DFT results

r2SCAN predicts that LaCoPO (P4/nmm) has a total magnetic moment per atom of 0.14 μB/atom. Experiment gives LaCoPO (P4/nmm) a saturation moment per atom of 0.075 μB (1111-type tetragonal, powder, 5 K, SQUID dc magnetization).
r2SCAN+U+rVV10 predicts that KTl2VCl6 (R-3) has a total magnetic moment per atom of 0.20 μB/atom.
r2SCAN gives Ba2Cu2NpS5 (C2/m, no. 12) a total magnetic moment per atom of 0.00 μB/atom.
r2SCAN gives EuIrTlH6 (F-43m) a total magnetic moment per atom of 0.78 μB/atom.
r2SCAN predicts that La3Re2O10 (C2/m, no. 12) has a total magnetic moment per atom of 0.00 μB/atom.
r2SCAN+U gives CoRh2TiO6 (R3, no. 146) a total magnetic moment per atom of 0.30 μB/atom.
r2SCAN predicts that WCo3Ni4 (I4/mmm, no. 139) has a total magnetic moment per atom of 0.82 μB/atom.
r2SCAN predicts that La4Ag3Zn (Pmm2, no. 25) has a total magnetic moment per atom of 0.13 μB/atom.
r2SCAN gives Gd2HgC2 (C2/c, no. 15) a total magnetic moment per atom of 0.00 μB/atom.
r2SCAN predicts that Y12Ni6Pd (Im-3, no. 204) has a total magnetic moment per atom of 0.19 μB/atom.
r2SCAN+U gives LiTiF4 (Cmmm, no. 65) a total magnetic moment per atom of 0.00 μB/atom.
r2SCAN+U gives MgMnAs2O7 (P2_1/c, no. 14) a total magnetic moment per atom of 0.00 μB/atom.